GFN1-xTB (tight binding) run on rutile (TiO2), +1.8% [110]/[001] shear strain (remark: without LO-TO splitting) finished: top optical phonon = 669 cm-1; vs measured: unstrained TiO2 (P42/mnm): highest zone-centre phonon 828 cm⁻¹ (300 K, polarised Raman)
SevenNet-0 (machine-learned potential) run on In5N2Sb3 [I-4m2] (remark: doubtful: it relaxed to a cell whose proportions differ from the given one's by over 8%; without LO-TO splitting) finished: top optical phonon = 360 cm-1
PET-OMat-S (machine-learned potential) run on NbSSe, 2D form, biaxial in-plane strain ε = +3% (remark: without LO-TO splitting) finished: top optical phonon = 324 cm-1
rVV10 run on Bi5SbSe2Te7 [P3m1] (remark: without LO-TO splitting) finished: top optical phonon = 155 cm-1
SevenNet-0 (machine-learned potential) run on Nb7Pt6 [R-3m] (remark: without LO-TO splitting) finished: top optical phonon = 250 cm-1
PET-OMat-S+D3(BJ) (machine-learned potential) run on WMoS2Te2 [P3m1], +4.5% (0001) biaxial strain (remark: without LO-TO splitting) finished: top optical phonon = 383 cm-1
PBEsol run on cubic perovskite PbMoO3 [Pm-3m], at 2 GPa (remark: without LO-TO splitting) finished: top optical phonon = 599 cm-1
CHGNet 0.3.0 (machine-learned potential) run on SnCuPF [P4/mmm] (remark: without LO-TO splitting) finished: top optical phonon = 289 cm-1
MACE-MPA-0 (machine-learned potential) run on Ba2InSbTe5 [Cmc21] (remark: without LO-TO splitting) finished: top optical phonon = 167 cm-1
PET-OMat-S (machine-learned potential) run on BAlAsSb [R3m] (remark: without LO-TO splitting) finished: top optical phonon = 584 cm-1
PET-OMat-S (machine-learned potential) run on TaSi2CGe2 [Imm2] (remark: without LO-TO splitting) finished: top optical phonon = 772 cm-1
PET-OMat-S (machine-learned potential) run on Ta2ZnSi [Pmmm], in the unit cell of Ta2ZnGe (remark: without LO-TO splitting) finished: top optical phonon = 280 cm-1